Simulation summary

Task: estimate the r²SCAN result for GaNbCo2 (Fm-3m, No. 225).
Answer: maximum on-site magnetic moment 1.18 μB, saturation magnetization 0.45 T, spin polarization ratio at the Fermi energy (absolute value) 100 % and magnetic energy difference ΔE = E_other − E_FM (lowest-energy other order) 119 meV per magnetic atom
In experiments on it, the saturation moment per atom is 0.347 μB (at 4.2 or 5 K).

Q: What does vdW-DF3-opt2 give for ReTeS (F-43m)?
A: The heat of formation is -0.40 eV atom⁻¹.

Task: estimate the r²SCAN result for copper bismuth oxide (P2_1/c, No. 14).
Answer: magnetic moment 0.00 μ_B/atom

Q: What does optB86b-vdW give for Bi2BaSb (P-3m1, No. 164)?
A: The computed E_g is 0.00 eV.

Task: estimate the GGA-PBE result for Fe2NdSiC (Cmcm, No. 63) (spin-restricted) (remark: 4f levels left out).
Answer: computed E_g 0.00 eV

Q: What does r²SCAN give for Rb2Cu2Hf5Te10 (C2/m) (no spin)?
A: The ρ is 6.12 g/cm3, the cohesive energy (E_coh) is 4.23 eV atom⁻¹ and the N(E_F) is 0.296 per eV per atom.

Task: estimate the r²SCAN+U result for Fe3F8 (Amm2).
Answer: magnetic moment 0.00 μ_B/atom

Q: What does r²SCAN give for VScCa2O6 (P2_1/c, No. 14)?
A: The heat of formation is -3.24 eV atom⁻¹.

Q: What does r²SCAN+U give for MoNbMn2O6 (R3, No. 146)?
A: The ρ is 5.55 g/cm3 and the energy relative to the most stable decomposition products is 20 meV per atom.

Task: estimate the r²SCAN+U result for cobalt metagermanate (Fdd2, No. 43).
Answer: maximum on-site magnetic moment 2.57 μB, saturation magnetization 0.00 T and magnetic energy difference ΔE = E_other − E_FM (lowest-energy other order) -3.4 meV per magnetic atom
As measured, CoGeO3 (C2/c) has an ordered moment of 2.86 μB (single crystal, for Co, 3 K, single-crystal neutron diffraction).

Task: estimate the r²SCAN+U result for NiRb2O3 (P-1, No. 2).
Answer: magnetic moment 0.00 μ_B/atom

Q: What does r²SCAN give for ScTl2LiF6 (P-3m1, No. 164)?
A: The ρ is 5.94 g/cm3, the energy relative to the most stable decomposition products is 61 meV per atom and the cohesive energy (E_coh) is 4.57 eV atom⁻¹.

Q: What does GGA-PBE give for LaPdSi (P63/mmc)?
A: The volume per atom is 22.6 Å³ per atom.

Q: What does r²SCAN+rVV10 give for Cs3GaF6 (C2/m)?
A: The ρ is 4.80 g/cm3 and the cohesive energy (E_coh) is 4.16 eV atom⁻¹.

Task: estimate the r²SCAN+U result for Na2Al2O(BO3)2 (P312).
Answer: heat of formation -2.85 eV atom⁻¹

Q: What does r²SCAN give for PtRaO3 (P6_3mc, No. 186)?
A: The heat of formation is -1.67 eV atom⁻¹.